First-principles data

| crystal | symmetry | method | remark | result | observed |
|---|---|---|---|---|---|
| Cs<sub>3</sub>Sn<sub>2</sub>I<sub>2</sub>Br<sub>5</sub> | #139 | HSE06 | - | calculated least direct gap 1.33 eV; calculated band gap with spin-orbit coupling 1.11 eV; calculated least direct gap with spin-orbit coupling 1.11 eV | - |
| RbEuPS4 | P21/m | HSE06 | - | calculated least direct gap 2.16 eV | - |
| Rb2UIBr5 | Cm | HSE06 | - | calculated least direct gap 2.99 eV | - |
| Li3In2(PO4)3 | P21/c | r²SCAN | - | calculated least direct gap 4.78 eV | - |
| Ce1 Na1 Po2 | R-3m, rhombohedral | HSE06 | - | calculated least direct gap 1.99 eV | - |
| RbLiCdO2 | C2/m | HSE06 | - | calculated least direct gap 2.69 eV; calculated band gap with spin-orbit coupling 2.64 eV | - |
| CrTa<sub>2</sub>O<sub>5</sub>N | #7 | HSE06 | - | calculated least direct gap 3.40 eV; calculated band gap with spin-orbit coupling 3.40 eV | - |
| C<sub>14</sub>H<sub>10</sub>N<sub>4</sub>O<sub>6</sub>S | #2 | HSE06 | - | calculated least direct gap 2.44 eV; calculated band gap with spin-orbit coupling 2.40 eV | - |
| LiSH·H<sub>2</sub>O | #12 | HSE06 | - | calculated least direct gap 5.52 eV; calculated band gap with spin-orbit coupling 5.50 eV | - |
| strontium iron nitride SrFeN<sub>3</sub> | #63 | GW (G₀W₀@HSE06) | - | calculated least direct gap 1.87 eV; calculated band gap with spin-orbit coupling 1.61 eV; quasiparticle weight at valence top 0.74; quasiparticle weight at conduction bottom 0.72 | - |
| AgSn2(PO4)3 | R-3c | HSE06 | - | calculated least direct gap 4.41 eV; calculated band gap with spin-orbit coupling 4.33 eV; calculated least direct gap with spin-orbit coupling 4.33 eV | - |
| lead bismuth telluride PbBi<sub>6</sub>Te<sub>10</sub> | #166 | HSE06 | - | calculated least direct gap 0.84 eV; calculated band gap with spin-orbit coupling 0.10 eV; calculated least direct gap with spin-orbit coupling 0.10 eV | - |
| calcium iridium oxide Ca<sub>4</sub>IrO<sub>6</sub> | #167 | HSE06 | - | calculated least direct gap 1.34 eV | - |
| Na<sub>5</sub>H<sub>7</sub>S<sub>4</sub>O<sub>18</sub> | #2 | r²SCAN | - | calculated least direct gap 6.19 eV | - |
| ordered Ba<sub>0.5</sub>Sr<sub>0.5</sub>As | #189 | HSE06 | - | calculated least direct gap 1.20 eV; calculated band gap with spin-orbit coupling 0.58 eV | - |
| SrRh(PO<sub>4</sub>)<sub>2</sub> | #12 | HSE06 | - | calculated least direct gap 1.58 eV | - |
| C<sub>8</sub>H<sub>13</sub>NO<sub>5</sub>S | #36 | HSE06 | - | calculated least direct gap 4.96 eV; calculated band gap with spin-orbit coupling 4.88 eV | - |
| NiGe3P4 | I-42m | HSE06 | - | calculated least direct gap 0.57 eV; calculated band gap with spin-orbit coupling 0.34 eV; calculated least direct gap with spin-orbit coupling 0.57 eV | - |
| (O<sub>2</sub>)PbF<sub>5</sub> | #2 | HSE06 | - | calculated least direct gap 2.92 eV; calculated band gap with spin-orbit coupling 2.92 eV | - |
| rubidium uranium tantalum oxide Rb<sub>2</sub>UTa<sub>3</sub>O<sub>12</sub> | #166 | HSE06 | - | calculated least direct gap 0.38 eV | - |
| BiTeCl | #156 | HSE06 | - | calculated least direct gap 1.89 eV; calculated band gap with spin-orbit coupling 0.80 eV; calculated least direct gap with spin-orbit coupling 0.83 eV | BiTeCl (P63mc): band gap = 0.77 eV (an absorption edge that doping may raise slightly, at 5 K, by infrared transmission, on thin flakes); BiTeCl (polar hexagonal layered, P63mc): band gap = 0.7 eV (optical spectroscopy) |
| cadmium vanadium oxide CdV<sub>2</sub>O<sub>4</sub> | #88 | HSE06 | - | calculated least direct gap 2.94 eV | - |
| Co<sub>2</sub>TeO<sub>6</sub> | #136 | HSE06 | - | calculated least direct gap 2.95 eV; calculated band gap with spin-orbit coupling 2.93 eV | - |
| calcium silver bismuth sulfide CaAgBiS<sub>3</sub> | #11 | HSE06 | - | calculated least direct gap 2.04 eV; calculated band gap with spin-orbit coupling 1.24 eV; calculated least direct gap with spin-orbit coupling 1.29 eV | - |
| sodium cadmium scandium fluoride NaCd<sub>2</sub>ScF<sub>8</sub> | #65 | HSE06 | - | calculated least direct gap 6.63 eV; calculated band gap with spin-orbit coupling 6.59 eV | - |
| Cr3RhS6 | R-3 | HSE06 | - | calculated least direct gap 1.18 eV | - |
| lanthanum erbium sulfide LaErS<sub>3</sub> | #62 | HSE06 | 4f levels left out | calculated least direct gap 1.62 eV | band gap = 1.6 eV (diffuse reflectance) |
| Na<sub>2</sub>VO(SO<sub>4</sub>)<sub>2</sub> | #19 | HSE06 | - | calculated least direct gap 4.23 eV | - |
| TiSnTe6 | C2/m | HSE06 | - | calculated least direct gap 0.81 eV; calculated band gap with spin-orbit coupling 0.57 eV; calculated least direct gap with spin-orbit coupling 0.63 eV | - |
| CsZnGaBr4 | P21/m | HSE06 | - | calculated least direct gap 4.01 eV; calculated band gap with spin-orbit coupling 3.96 eV | - |
| TlIO<sub>2</sub>Cl<sub>2</sub> | #63 | r2SCAN+rVV10 | - | calculated least direct gap 2.07 eV; calculated band gap with spin-orbit coupling 1.45 eV | - |
| YAuO2 | R-3m | r²SCAN | - | calculated least direct gap 3.02 eV; calculated band gap with spin-orbit coupling 2.72 eV | - |